Computed values

Ti2ZnSn (space group No. 123), Sb-on-Sn substitution, 1 in every 8 substituted; r²SCAN; average DOS within approximately ±0.4 eV of the Fermi level: 0.694 states/eV per atom
CoPt3Ni4 (space group No. 8), Al-on-Pt substitution (site 3 of 3), 1 in every 12 substituted; PBEsol; average DOS within approximately ±0.4 eV of the Fermi level: 1.313 states/eV per atom; spin polarization near the Fermi level: -48.36 %; total magnetization of the cell: 20.62 μ_B; maximum spin magnetic moment on a single atom: 1.869 μ_B
Pt4SSe5Te2 (space group No. 156), Cl-on-Se substitution (site 1 of 5), 1 in every 15 substituted; rVV10; average DOS within approximately ±0.4 eV of the Fermi level: 0.366 states/eV per atom
A15 Nb3Sn; r2SCAN+SOC; average DOS within approximately ±0.4 eV of the Fermi level: 1.109 states/eV per atom
VSnS3Te (space group No. 156), neutral S-on-Te antisite, supercell size: 24 atoms; r2SCAN+D3(BJ); average DOS within approximately ±0.4 eV of the Fermi level: 0.315 states/eV per atom; spin polarization near the Fermi level: 71.76 %; total magnetization of the cell: 4.649 μ_B; maximum spin magnetic moment on a single atom: 1.419 μ_B
Sc5PS4 (space group No. 71); PBEsol; average DOS within approximately ±0.4 eV of the Fermi level: 0.460 states/eV per atom
UOs3B2 (space group P6/mmm), Ir substituting for Os, 16.7% Ir; r²SCAN; average DOS within approximately ±0.4 eV of the Fermi level: 0.552 states/eV per atom; spin polarization near the Fermi level: 37.66 %; total magnetization of the cell: 2.702 μ_B; maximum spin magnetic moment on a single atom: 1.836 μ_B
Ti2NbWCo2 (space group No. 139); HSE06; average DOS within approximately ±0.4 eV of the Fermi level: 0.630 states/eV per atom
Ag6ZnGa (space group No. 123), Ge-on-Ga substitution, 1 in every 4 substituted; PBEsol+D3(BJ); average DOS within approximately ±0.4 eV of the Fermi level: 0.308 states/eV per atom
Nb3Ir (space group No. 223), Li-on-Nb substitution, 1 in every 24 substituted; rev-vdW-DF2; average DOS within approximately ±0.4 eV of the Fermi level: 0.742 states/eV per atom
ZrVMn4 (space group No. 216), neutral vanadium-on-Zr antisite, supercell size: 24 atoms; MS-PBEl (remark: doubtful); average DOS within approximately ±0.4 eV of the Fermi level: 0.993 states/eV per atom; spin polarization near the Fermi level: 7.88 %; total magnetization of the cell: 21.02 μ_B; maximum spin magnetic moment on a single atom: 2.431 μ_B
Hf5S3Se5Te2 (space group No. 156), Br-on-Se substitution (site 2 of 5), 1 in every 15 substituted; rVV10; average DOS within approximately ±0.4 eV of the Fermi level: 0.257 states/eV per atom
Mo5Ge3C (space group No. 193); r2SCAN+SOC; average DOS within approximately ±0.4 eV of the Fermi level: 0.695 states/eV per atom
MnB2 (space group P6/mmm); optPBE-vdW (remark: not the ground state); average DOS within approximately ±0.4 eV of the Fermi level: 0.369 states/eV per atom; spin polarization near the Fermi level: -4.15 %; maximum spin magnetic moment on a single atom: 1.726 μ_B [measured: ordered moment 2.6 μB (powder, for Mn, neutron diffraction)]
Ni6SiSb (space group P4/mmm), Bi substituting for Sb, 1 in 4; MS0; average DOS within approximately ±0.4 eV of the Fermi level: 0.700 states/eV per atom
Sr2ZnGa2 (space group No. 12), neutral Ga vacancy defect (9-fold site), supercell size: 30 atoms; PBEsol; average DOS within approximately ±0.4 eV of the Fermi level: 0.623 states/eV per atom
Y3Cu4Si4 (space group No. 12); PBEsol; average DOS within approximately ±0.4 eV of the Fermi level: 0.246 states/eV per atom
TaNiSi (space group No. 189), As-on-Si substitution (next to 3 Ni and 6 Ta), 16.7% As-doped; WC; average DOS within approximately ±0.4 eV of the Fermi level: 0.705 states/eV per atom
WMoRu3Co3 (space group No. 187), Rh-on-Ru substitution, 1 in every 9 substituted; r²SCAN; average DOS within approximately ±0.4 eV of the Fermi level: 0.787 states/eV per atom
Zr2AuAg (space group No. 139), In-on-Au substitution, 1 in every 8 substituted; SG4; average DOS within approximately ±0.4 eV of the Fermi level: 0.925 states/eV per atom
Ba3ScFe2O9 (space group P-3m1); PBEsol+U; average DOS within approximately ±0.4 eV of the Fermi level: 0.552 states/eV per atom; spin polarization near the Fermi level: 22.59 %; maximum spin magnetic moment on a single atom: 3.758 μ_B
Hf2ZnC (space group No. 194), Si-on-C substitution, 1 in every 8 substituted; PBEsol; average DOS within approximately ±0.4 eV of the Fermi level: 0.623 states/eV per atom
Au8Al3 (space group No. 167), Ge-on-Al substitution (site 3 of 3), 1 in every 12 substituted; r²SCAN; average DOS within approximately ±0.4 eV of the Fermi level: 0.204 states/eV per atom
ordered Hf0.5Zr1.5Pd (space group No. 99); r2SCAN-L; average DOS within approximately ±0.4 eV of the Fermi level: 0.724 states/eV per atom
Nb14MoIn (space group No. 123), vanadium-on-Nb substitution (site 2 of 5), 1 in every 28 substituted; HSE06; average DOS within approximately ±0.4 eV of the Fermi level: 0.863 states/eV per atom
MgRh2PdB (space group No. 10), Cu-on-Pd substitution, 1 in every 6 substituted; HSE12s; average DOS within approximately ±0.4 eV of the Fermi level: 0.537 states/eV per atom
NbW3Se7Te (space group No. 156), Bi-on-W substitution (site 1 of 3), 1 in every 9 substituted; GFN1-xTB (tight binding); average DOS within approximately ±0.4 eV of the Fermi level: 0.410 states/eV per atom
FeIrO4 (space group No. 109), Ga-on-Fe substitution, 1 in every 4 substituted; r²SCAN (remark: doubtful); average DOS within approximately ±0.4 eV of the Fermi level: 0.348 states/eV per atom; spin polarization near the Fermi level: 12.59 %
Mo4C3Si (space group Pmm2), Ga substituting for Si, 1 in 4; LDA; average DOS within approximately ±0.4 eV of the Fermi level: 0.401 states/eV per atom
Ti2Nb2GaC3 (space group No. 194); HSE06; average DOS within approximately ±0.4 eV of the Fermi level: 0.363 states/eV per atom; G_VRH: 153.1 GPa; VRH Young's modulus: 369.7 GPa; single-crystal elastic constant C11: 436.6 GPa; single-crystal elastic constant C12: 100.3 GPa; single-crystal elastic constant C13: 121.0 GPa
ZnSn2 (space group No. 225), neutral H interstitial defect, supercell size: 24 atoms; r²SCAN (remark: doubtful); average DOS within approximately ±0.4 eV of the Fermi level: 0.364 states/eV per atom
Ba2IrPtGe (space group No. 129), Ga-on-Ge substitution, 12.5% Ga-doped; r²SCAN; average DOS within approximately ±0.4 eV of the Fermi level: 0.361 states/eV per atom